Simulation summary

GFN1-xTB (tight binding) gives ordered Si0.5Ge0.5 (space group No. 187) a volume per atom of 23.2 Å³/atom.
DFT-PBEsol gives Zr2Pt2GaBi (space group No. 122) a volume per atom of 20.9 Å³/atom.
PET-OMAD-S (machine-learned potential) gives LaPt2Ge2 (space group No. 139) a volume per atom of 19.1 Å³/atom.
PET-OMAD-S (machine-learned potential) predicts that Cs2BiSbN2 (space group Cm) has a volume per atom of 36.7 Å³/atom.
DFT-r2SCAN gives HfPdSi (space group P-6m2) a volume per atom of 16.2 Å³/atom. Experiment gives HfPdSi (Pnma) a volume of 16.05 Å³/atom (diffraction).
vdW-DF-C09 predicts that CaLa2Te3 (space group No. 164) has a volume per atom of 32.3 Å³/atom.
PET-MAD-S 1.6 (machine-learned potential) gives LaCN2F (space group P21/m) a volume per atom of 13.5 Å³/atom.
PET-OMAD-S (machine-learned potential) gives RuPdZnGa (space group No. 47) a volume per atom of 13.5 Å³/atom.
DFT-PBEsol predicts that HfGeO4 (space group No. 65) ((001) biaxial strain, ε = +3%) has a volume per atom of 11.5 Å³/atom. Experiment gives unstrained HfGeO4 (I41/a) a volume of 10.34 Å³/atom (diffraction).
DFT-PBEsol gives SrPtPdGa2 (space group I-4m2) a volume per atom of 19.3 Å³/atom.
DFT-HSE06 predicts that ordered Ba0.5Sr0.5ZrO3 (space group No. 44) has a volume per atom of 14.3 Å³/atom.
DFT (LDA) gives In2Al2P3Sb (space group R3m) a volume per atom of 24.5 Å³/atom.
optPBE-vdW predicts that RbKN2F (space group C2/m) has a volume per atom of 20.6 Å³/atom.
SevenNet-l3i5 (machine-learned potential) gives CsRb2K2H5 (space group C2/m) a volume per atom of 27.1 Å³/atom.
GFN1-xTB (tight binding) predicts that GeSi8C (space group No. 160) (pressure: 4 GPa) has a volume per atom of 19.2 Å³/atom.
DFT-HSE06 predicts that Zr8Co3Ni (space group P422) has a volume per atom of 18.3 Å³/atom.